Computed values

[GGA-PBE] Al2CaIn2 (space group Imm2), same cell size and shape as SrIn2Al2: electronic density of states near the Fermi level (within about 0.2 eV) = 0.305 states/eV per atom
[GGA-PBEsol] Y3Al5N8 (space group Cm): CBM effective mass = 0.29 m_e
[r2SCAN+D3(BJ)] C2MnO6 (space group P2_1/c), (001) in-plane biaxial strain of -1.2%: magnetization M = 0.3 Bohr magnetons per atom
[TPSS] CoPt2NiSi4 (space group Pm), -2% biaxial strain in the (010) plane (remark: doubtful: the average over energy may be far from the value at the Fermi level itself, and can even change the other way): electronic density of states near the Fermi level (within about 0.2 eV) = 0.291 states/eV per atom
[PBE+U] AgLaO4V (space group P4/nmm): magnetization M = 0.0 Bohr magnetons per atom
[GGA-PBE] MgSe3Si, two-dimensional structure: calculated energy gap = 0.0 eV
[GGA-PBE] AlVZn2 (space group P4/mmm), (100)-plane biaxial strain: -3%, cell clamped out of plane: average nearest-neighbour interatomic distance = 2.642 Å, shortest center-to-vertex distance in the V coordination polyhedron = 2.642 Å, longest V–neighbour distance in the first coordination sphere = 2.682 Å
[rev-vdW-DF2] C2SiTaV2 (space group P3m1): electronic density of states near the Fermi level (within about 0.4 eV) = 0.637 states/eV per atom
[r2SCAN+rVV10] CoNi4Si10 (space group R-3m), +1.5% uniaxial strain along [0001]: electronic density of states near the Fermi level (within about 0.4 eV) = 0.218 states/eV per atom
[MACE-MPA-0 (machine-learned potential)] YNi2B2C (space group I4/mmm): formation energy from the elements = -0.5 eV/atom
[rVV10] BiGeSb3Te7 (space group P3m1): calculated energy gap = 0.2 eV
[PBE+U] EuLiRh (space group Pnma): calculated k-mesh bandgap (can be wider than the actual bandgap, values under 0.1 eV given as 0) = 0.00 eV
[rSCAN] BiO6Pb2Ta (space group Amm2), sheared by +1.12% between the [001] and [100] axes: calculated lowest direct bandgap = 2.204 eV
[PBE0@PBE] ordered Cs0.5Rb0.5Ga3 (space group Cm), sheared by +5.4% between the [010] and [100] axes (remark: doubtful: the k-points may have missed a band edge, or a crossing of bands): calculated energy gap = 1.1 eV
[GGA-PBEsol] Cl4CuRb2 (space group Cmce), (001) in-plane biaxial strain of +1%: maximum local spin moment = 0.475 μB, total energy per atom referenced to zero strain = 0.505 meV/atom, mean biaxial stress (tension positive) = 0.376 GPa
[GGA-PBE] AsB, two-dimensional structure: calculated lowest direct bandgap = 0.768 eV
[DFT-LDA] Ga2InN3 (space group I-4m2), +2% [001] uniaxial strain: reciprocal of the direction-averaged inverse hole effective mass = 0.207 m_e
[PET-MAD-S 1.6 (machine-learned potential)] RbK5Cl6 (space group C2/m), +2.25% biaxial strain in the (100) plane: total energy per atom referenced to zero strain = 2.721 meV/atom, mean biaxial stress (tension positive) = 0.603 GPa
[r2SCAN+rVV10] MgO3Ti, two-dimensional structure: CBM effective mass = 1.95 m_e
[PBE+D3(BJ)] ordered PtS0.5Se1.5 (space group Cm): cell volume per atom = 19 A^3/atom
[GGA-PBEsol] Ba3O9SnTi2 (space group Cmmm): formation energy from the elements = -2.9 eV/atom
[MACE-MPA-0 (machine-learned potential)] Ag7AuInPb (space group Pm): cell volume per atom = 20 A^3/atom
[GGA-PBEsol] Al5GaSb6 (space group Cm): calculated lowest direct bandgap = 0.805 eV
[optB88-vdW] GaN6Sc2Y3 (space group Cm): cell volume per atom = 13 A^3/atom
[DFT-LDA] CCrNZr (space group R3m), (0001) in-plane biaxial strain of -1.5% (remark: not the ground state): electronic density of states near the Fermi level (within about 0.2 eV) = 0.699 states/eV per atom, average electron speed at the Fermi level = 2.569 10⁵ m/s, spin polarization near the Fermi level = 51.01 %, maximum local spin moment = 1.806 μB
[SevenNet-0 (machine-learned potential)] Ge2NiPt3Si2 (space group Pm), +1.2% [010] uniaxial strain: cell volume per atom = 15 A^3/atom
[GGA-PBE] CdBr2, sheet, +0.75% biaxial strain in its plane: average nearest-neighbour interatomic distance = 2.825 Å, out-of-plane distance between the outermost atoms = 3.106 Å, shortest center-to-vertex distance in the Br coordination polyhedron = 2.825 Å, longest Br–neighbour distance in the first coordination sphere = 2.825 Å
[GFN1-xTB (tight binding)] ordered Ge0.2Si0.8 (space group C2/m): cell volume per atom = 22 A^3/atom
[GGA-PBEsol] rhombohedral KNbO3, under 4 GPa pressure: relative volume variation = -2.620 %
[DFT-LDA] GaInO5Zn2 (space group P6_3/mmc): calculated energy gap = 1.0 eV [experiment: band gap 3.16 eV (powder, diffuse reflectance)]
[GGA-PBEsol] ordered In0.75Al0.25N (space group Pm): calculated energy gap = 0.3 eV
[PET-OMat-S (machine-learned potential)] CoHfSi (space group F-43m), (110) in-plane biaxial strain of -2.25%: cell volume per atom = 16 A^3/atom